First-principles data

At the PBEsol level, antifluorite Li2O shows a volume per atom of 8 Å³ per atom. In experiments on it, the volume is 8.18 Å³/atom (diffraction).
According to optB88-vdW, elpasolite K2NaInF6 has a volume per atom of 16 Å³ per atom.
According to PBEsol, AgCuSn2 in P-3m1 has a density ρ of 8.376 g cm⁻³, a nearest-neighbor distance averaged over all atoms of 2.666 Å, a lattice parameter along the a axis of 4.203 Å, a lattice constant c of 5.299 Å and an average Ag-site bond length (8 nearest neighbors) of 2.804 Å.
According to HSEsol, Ba2InVO6 in Fm-3m has a calculated bandgap energy of 3.1 eV.
According to SevenNet-0 (machine-learned potential), ordered Ga0.5Al0.5P in P-4m2 (-1% biaxial strain parallel to (001)) has a volume per atom of 21 Å³ per atom.
According to PBEsol, cristobalite-type BAsO4 in I-4 (at 2.5 GPa) has a calculated minimum direct energy gap of 4.847 eV.
At the PBE+D4 level, CdCl2 in R-3m (+2.4% [11-20] uniaxial strain) shows a wavenumber of the lowest-lying optical phonon at the Brillouin zone centre (negative if imaginary) of 124.2 cm^-1.
At the PBEsol level, NbRh3 in Pm-3m shows a volume per atom of 14 Å³ per atom. In experiments on it, the volume is 14.43 Å³/atom (diffraction).
According to PBE, CsCl-type ScCu has an elastic stiffness c44 of 47.66 GPa, an unscreened plasma energy averaged over polarisation directions of 5.066 eV, a direction-averaged ρλ of 9.894 10⁻¹⁶ Ω m², a Poisson's ratio (Hill) of 0.298, a vL (polycrystal) of 5.243 km/s and an isotropic aggregate VS of 2.813 km/s.
At the PBE level, AlB2-type TaB2 in P6/mmm shows a volume per atom of 9 Å³ per atom. Experimentally, it has a volume of 8.93 Å³/atom (diffraction).
At the PW91 level, rock-salt MgSe in Fm-3m shows a volume per atom of 21 Å³ per atom.
At the r2SCAN+D3(BJ) level, AlBNP in R3m shows a volume per atom of 11 Å³ per atom.